Calculated properties

- In1 Lu1 N2 (No. 141): HSE06 hybrid DFT calculated smallest direct gap 2.242 eV
- C3 Nb3 Zr1 (No. 160): r2SCAN meta-GGA lowest optical phonon at the zone centre (negative if imaginary) 61.73 cm⁻¹
- Pb3ZnSe4 (P4/mmm): DFT (PBEsol) shear modulus (Hill average) 25.96 GPa, Young's modulus (Hill average) 66.63 GPa, elastic constant C11 87.00 GPa, elastic constant C12 52.09 GPa, elastic constant C13 14.89 GPa, elastic constant C33 124.0 GPa
- Nb3 S5 Te1 (No. 8): r²SCAN+D3(BJ) density of states within about 0.2 eV of the Fermi level 0.915 states/eV per atom, shear modulus (Hill average) 27.26 GPa, Young's modulus (Hill average) 68.35 GPa, Poisson's ratio (Hill average) 0.254
- Fe1 Mn2 Sn3 (No. 65): DFT (PBEsol) lowest optical phonon at the zone centre (negative if imaginary) 101.3 cm⁻¹
- Li2TlBiBr6 (R-3): DFT (PBEsol) calculated band gap 2.72 eV
- Mo3 Ti1 V4 (No. 123): r2SCAN meta-GGA volume 14.4 Å³/atom
- NbWRuC (P-6m2): OFR2 density of states within about 0.2 eV of the Fermi level 0.565 states/eV per atom
- Br4 Ra1 Sr1 (No. 166), biaxial ε_∥ = +3%, (0001) plane: DFT (PBEsol) lowest optical phonon at the zone centre (negative if imaginary) 38.95 cm⁻¹, mean electronic relative permittivity 3.346, long-wavelength refractive index (mean over directions) 1.829, birefringence (extraordinary less ordinary index) -0.010
- Au1 Ba1 Ge1 In2 (No. 107), in the BaAuAl2Ge lattice: r2SCAN meta-GGA resistivity from phonons at 300 K (in the basal plane) 12.87 μΩ cm, resistivity from phonons at 300 K (along c) 50.09 μΩ cm, electron-phonon coupling constant λ 0.299, electrons' mean free path at 300 K 14.20 nm
- Ag1 Bi1 Cu1 (No. 216): MACE-MPA-0 (machine-learned potential) highest zone-centre vibration of the computed cell 136.3 cm⁻¹
- Al1 Cr1 H6 (No. 148): DFT-LDA (remark: doubtful: it includes the strain energy of another functional's geometry) energy of formation 0.07 eV/atom
- RbIrS2 (R3m): PET-OMAD-S (machine-learned potential) (remark: without LO-TO splitting) top optical phonon 344 cm-1
- Al1 Cu2 S3 Sc1 Se1 (No. 1): DFT (PBEsol) elastic Debye temperature 273.8 K
- PtS2 (P63mc): r²SCAN+rVV10 volume 19.3 Å³/atom; vs experimental value: PtS2 (P-3m1): volume = 18.26 Å³/atom (diffraction)
- Nb2 Ti6 V1 Zn3 (No. 65): r2SCAN meta-GGA (remark: without LO-TO splitting) top optical phonon 260 cm-1
- ordered Mg0.25Cd0.5Zn0.25Se (No. 25): DFT-LDA calculated band gap 0.87 eV
- Al3 Ni2 (No. 71), biaxial ε_∥ = +1%, (100) plane: r2SCAN meta-GGA longest distance from Al to its first shell of neighbours 3.129 Å, strain normal to the (100) plane -0.903 %
- In1 Ni2 (No. 227): DFT-LDA volume 13.0 Å³/atom; vs experimental value: In1 Ni2 (P63/mmc): volume = 12.97 Å³/atom (diffraction)
- RbVOBr4 (C2): WC (remark: doubtful: it includes the strain energy of another functional's geometry) energy of formation -1.44 eV/atom
- Au1 Cu1 Y2 (No. 123): r2SCAN meta-GGA energy of formation -0.59 eV/atom
- Si1 Ta1 Ti1 (No. 129): r2SCAN meta-GGA density of states within about 0.4 eV of the Fermi level 0.530 states/eV per atom, highest zone-centre vibration of the computed cell 387.0 cm⁻¹
- Si1 Te2 (No. 122): PET-MAD-S 1.6 (machine-learned potential) energy of formation -0.11 eV/atom
- NaBaSeF (P4/nmm): N12 calculated smallest direct gap 2.702 eV
- H2 Hf1 Se1 (No. 160): DFT-LDA (remark: without LO-TO splitting) top optical phonon 1427 cm-1
- Au1 Ir4 Pd1 Zn6 (No. 139), -1% [001] uniaxial strain: r2SCAN meta-GGA lattice constant a 4.325 Å, lattice constant c 17.77 Å, density 14.63 g/cm³, mean distance to the nearest neighbour 2.598 Å, shortest distance from Au to its first shell of neighbours 2.673 Å, longest distance from Au to its first shell of neighbours 3.058 Å
- HgZn4STe4 (R3m): PET-MAD-S 1.6 (machine-learned potential) bulk modulus 48 GPa
- W2B (I4/mcm): HSE06 hybrid DFT density of states within about 0.2 eV of the Fermi level 0.432 states/eV per atom
- Li2 N2 Ti1 (No. 164): r²SCAN+D3(BJ)-ATM (remark: without LO-TO splitting) top optical phonon 704 cm-1
- ordered Zr0.5Ti0.5F3 (No. 225): vdW-DF-C09 (remark: not the ground state) density of states within about 0.4 eV of the Fermi level 0.441 states/eV per atom, spin polarisation near the Fermi level 91.03 %, largest spin moment on one atom 1.463 μB
- As4 B1 Ga2 In1 (No. 6): HSE06 hybrid DFT energy of formation -0.15 eV/atom
- NaLiCuPS4 (I-4), -0.8% biaxial strain in the (001) plane: HSE06 hybrid DFT calculated band gap 3.27 eV